Simulation summary

At the DFT-HSE06 level, Cd4MnIn2Te8 (I-4m2) shows a calculated least direct gap of 1.59 eV.
According to DFT-HSE06, K3SiO3(NH2) (P-1) has a calculated least direct gap of 5.33 eV.
According to DFT-HSE06, LiMg2GaS4 (I-42m) has a calculated least direct gap of 4.41 eV and a calculated band gap with spin-orbit coupling of 4.40 eV.
At the DFT-HSE06 level, AgIn3As2S2 (P-4m2) shows a calculated least direct gap of 0.68 eV and a calculated band gap with spin-orbit coupling of 0.62 eV.
At the r²SCAN+U level, Li3V5O10 (P-1) shows a calculated least direct gap of 1.06 eV.
At the DFT-HSE06 level, CdAlAsSe (R3m) shows a calculated least direct gap of 2.02 eV and a calculated band gap with spin-orbit coupling of 1.90 eV.
At the DFT-HSE06 level, Ga7Te10 (R32) shows a calculated least direct gap of 1.64 eV and a calculated band gap with spin-orbit coupling of 1.49 eV.
At the DFT-HSE06 level, CaBi2Te4 (R-3m) shows a calculated least direct gap of 1.24 eV and a calculated band gap with spin-orbit coupling of 0.13 eV.
According to DFT-HSE06, Ag2BiO3 (Pnn2) has a calculated least direct gap of 1.65 eV. When it is measured, the optical gap is 1.25 eV (roughly, at an unstated temperature, by spectroscopic ellipsometry, on a polycrystal).
At the DFT-HSE06 level, Ag6CdBr8 (Fm-3m) shows a calculated least direct gap of 2.14 eV.
According to r²SCANh, BiCoO(AsO4) (P-1) has a calculated least direct gap of 3.54 eV, a density of 6.63 g/cm³ and an energy above competing phases of -15 meV/atom.
At the DFT-HSE06 level, pyrochlore La2Hf2O7 (Fd-3m) shows a calculated least direct gap of 6.00 eV and a calculated band gap with spin-orbit coupling of 5.91 eV. In the lab, La2Hf2O7 (pyrochlore, Fd-3m) shows an optical gap of 5.55 eV (film, indirect, annealed at 950 C, transmittance Tauc plot).
According to DFT-HSE06, Cu6Zn3Sn3Se4S8 (Cm) has a calculated least direct gap of 1.02 eV, a calculated band gap with spin-orbit coupling of 1.01 eV, a density of 4.91 g/cm³ and an energy above competing phases of 9 meV/atom.
At the DFT-HSE06 level, LaSbO4 (C2/c) shows a calculated least direct gap of 4.27 eV, a density of 6.48 g/cm³ and an energy above competing phases of 57 meV/atom.
According to DFT-HSE06, NaMgAs (P4/nmm) has a calculated least direct gap of 1.82 eV and a calculated band gap with spin-orbit coupling of 1.73 eV.
According to DFT-HSE06, K2PtSe2 (Immm) has a calculated least direct gap of 2.63 eV.
At the DFT-HSE06 level, PtSO4 (C2/c) shows a calculated least direct gap of 3.68 eV and a calculated band gap with spin-orbit coupling of 3.58 eV.
According to DFT-HSE06, Bi3NbO7 (C2221) has a calculated least direct gap of 3.16 eV.
At the DFT-HSE06 level, Sb4(BO4)(PO4)3 (Cm) shows a calculated least direct gap of 1.45 eV.
At the DFT-HSE06 level, NaBaAlH6 (P21/c) shows a calculated least direct gap of 4.08 eV.
According to DFT-HSE06, ordered Mg0.2Hg0.8Te (I-4m2) has a calculated least direct gap of 0.49 eV.
According to r²SCAN+rVV10, AgMgGaSe3 (C2221) has a calculated least direct gap of 1.50 eV.
At the r²SCAN+rVV10 level, Cd2ZnS3 (Imm2) shows a calculated least direct gap of 1.75 eV.
At the DFT-HSE06 level, Ca2HgZnS4 (I-42m) shows a calculated least direct gap of 2.67 eV and a calculated band gap with spin-orbit coupling of 2.51 eV.